When rhombohedral Bi is calculated with r2SCAN-L, the atomic volume is 37.6 Å³/atom. Experiment gives it a volume of 35.07 Å³/atom (78 K, diffraction). We ran DFT (PBEsol) on Li2CdSiSe4 (I-4, No. 82) (-0.8% strain applied along the [100] axis) and found that its atomic volume is 23.8 Å³/atom. When ZrTiSnS6 (P3m1, No. 156) is calculated with r2SCAN+D3(BJ), the unit-cell edge length a is 3.588 Å, the lattice constant c is 17.47 Å, the D_calc is 3.838 g cm⁻³ and the mean NN distance is 2.519 Å. We ran WC on LaFeSi3 (I4mm, No. 107) and found that its atomic volume is 16.7 Å³/atom. We ran LMBJ on ScZrTaO6 (P42nm, No. 102) (+2.4% (001) biaxial strain) and found that its calculated band gap is 4.53 eV. We ran DFT (r2SCAN) on La2PdCuAl4 (Amm2, No. 38) and found that its intrinsic resistivity at 300 K is 32.0 μΩ-cm. When MgPt2Ga (P4/mmm) is calculated with DFT (r2SCAN), the ab-plane electron-phonon resistivity at 300 K is 6.171 μΩ-cm, the 300 K lattice-scattering resistivity along c is 3.168 μΩ-cm, the electron-phonon coupling constant λ is 0.229 and the electron mean free path (EMFP) at 300 K is 29.04 nm. We ran DFT (r2SCAN) on K2TeS3 (Cc) (remark: doubtful) and found that its conduction-band effective mass is 1.15 m0. We ran r2SCAN+SOC on EuMn2Sb2 (P3m1) and found that its calculated band gap is 0.00 eV. When Zr3In3Al2 (P-62m, No. 189) (constrained to the Ti3In3Al2 lattice) is calculated with DFT (r2SCAN), the calculated band gap is 0.00 eV. When anti-Ruddlesden–Popper Ca4Bi2O is calculated with hybrid DFT (HSE06), the calculated band gap is 1.46 eV. We ran DFT (r2SCAN) on Mg2CdZn3Te6 (P3m1) and found that its atomic volume is 31.3 Å³/atom. When Cu2GaBS4 (I-4, No. 82) is calculated with PET-OMAD-S (machine-learned potential), the polycrystalline transverse sound velocity is 3.230 km/s and the Debye characteristic temperature from elastic data is 426.9 K. When Cd4HgTe5 (R3m, No. 160) is calculated with PET-MAD-S 1.6 (machine-learned potential) (remark: without LO-TO splitting), the highest phonon wavenumber at q = 0 (without LO–TO splitting) is 157 1/cm. We ran B3LYP on anatase-type TaNO and found that its calculated smallest direct gap is 2.979 eV. When TaNO (C2/m) is measured, the smallest direct gap is 2.59 eV (powder, optical). We ran rev-vdW-DF2 on SnPtS4 (P-3m1, No. 164) (+4.5% strain along the [1-100] axis, no transverse cell relaxation) and found that its calculated band gap is 0.34 eV. We ran SevenNet-l3i5 (machine-learned potential) on Li4Si2SeS5 (P1, No. 1) and found that its B_0 is 28 GPa. When HgZn4Te5 (P3m1, No. 156) is calculated with DFT (PBEsol), the B_0 is 48 GPa. We ran LDA (VWN) on GeSSe (P3m1, No. 156) and found that its average DOS within approximately ±0.2 eV of the Fermi level is 0.184 states/eV per atom. We ran hybrid DFT (HSE06) on Co2Ni4AlGe5 (I4/mmm, No. 139) and found that its average DOS within approximately ±0.4 eV of the Fermi level is 0.264 states/eV per atom, its degree of spin polarisation around E_F is 3.60 % and its largest atomic spin magnetic moment is 1.251 Bohr magnetons. When Sc4S (R-3m) is calculated with DFT (PBEsol), the B_0 is 65 GPa. When AuSiP2 (P-4m2, No. 115) is calculated with DFT-LDA, the Debye characteristic temperature from elastic data is 302.7 K. When Rb3ClI2 (P-3m1) is calculated with MACE-MPA-0 (machine-learned potential), the modulus of rigidity (Hill average) is 5.57 GPa, the polycrystalline Young's modulus (Hill) is 14.33 GPa, the elastic tensor component C11 is 18.33 GPa, the elastic tensor component C12 is 7.11 GPa, the elastic tensor component C13 is 8.56 GPa and the elastic tensor component C33 is 15.18 GPa. When AgBiOTe (P4/nmm, No. 129) is calculated with SevenNet-l3i5 (machine-learned potential) (remark: doubtful: the differences between the cells may be largely numerical noise or rounding; without LO-TO splitting), the highest phonon wavenumber at q = 0 (without LO–TO splitting) is 354 1/cm. We ran rVV10 on 1T-TaSe2 (-2% strain applied along the [1-100] axis) and found that its atomic volume is 22.5 Å³/atom. Experiment gives unstrained TaSe2 (P63/mmc) a volume of 21.75 Å³/atom (diffraction). We ran DFT (r2SCAN) on Cs2BaCaZnSe4 (Cm, No. 8) and found that its E_f is -1.63 eV per atom. We ran DFT (r2SCAN) on GaAl2As2Bi (Cm, No. 8) and found that its ⟨d⟩ from the Bi site to its 4 NNs is 2.703 Å. We ran HISS+SOC on Hf2CoZnGe2 (P3m1) and found that its calculated band gap is 0.00 eV. We ran MACE-MPA-0 (machine-learned potential) on In2Al4P3Sb3 (P3m1, No. 156) (under biaxial strain of -3% in the (11-20) plane, other dimensions fixed) (remark: without LO-TO splitting) and found that its highest phonon wavenumber at q = 0 (without LO–TO splitting) is 445 1/cm. When Sc3PtRh2Ga3 (P-62m, No. 189) is calculated with DFT (PBEsol), the average DOS within approximately ±0.2 eV of the Fermi level is 0.678 states/eV per atom. When ScSbO4 (Cmmm, No. 65) (+1.6% strain applied along the [010] axis) is calculated with DFT (PBEsol), the min. optical phonon freq. at Γ (imag. as negative) is 116.9 1/cm, the average lattice thermal conductivity at 300 K is 27.25 W/m-K and the average κ_L at 300 K (isotopically pure) is 27.38 W/m-K. When SrCaPt2Ga (Imm2) (-1.5% biaxial strain in the (010) plane) is calculated with HSEsol, the calculated band gap is 0.00 eV.